| formula | space group | case | experiment | method | remark | calculated band gap [eV] |
|---|---|---|---|---|---|---|
| Fe2C | Pnnm | +3% biaxial strain in the (100) plane, other dimensions held | - | BLYP | - | 0.0 |
| cubic LaHo3N4 (lanthanum holmium nitride) | Pm-3m | - | - | HSE06+D3(BJ) | - | 0.2 |
| rhombohedral sodium indate | R-3m | +1% uniaxial strain along [11-20] | unstrained NaInO2 (rhombohedral delafossite, R-3m): band gap 3.9 eV (powder, diffuse reflectance spectroscopy) | LAK | - | 2.8 |
| monoclinic Ba2SiN2Cl2 | C2/m | - | - | LDA | - | 2.8 |
| Ga2SbAsSe3Te3 | - | 2D form | - | PBEsol | doubtful: the gap is so narrow that the bands may be crossed or inverted | 0.1 |
| tetragonal CaPd2Ge2 (calcium palladium germanide) | I4/mmm | -1.5% biaxial strain in the (001) plane | unstrained CaPd2Ge2 (I4/mmm): band gap 0 eV (a metal, no gap) | SCAN | - | 0.0 |
| monoclinic Cu3In2AlO6 (copper indium aluminum oxide) | C2/m | - | - | PBEsol0 | - | 2.7 |
| grattarolaite (Fe3PO7) | R3m | - | - | HSE06 | not the ground state | 3.2 |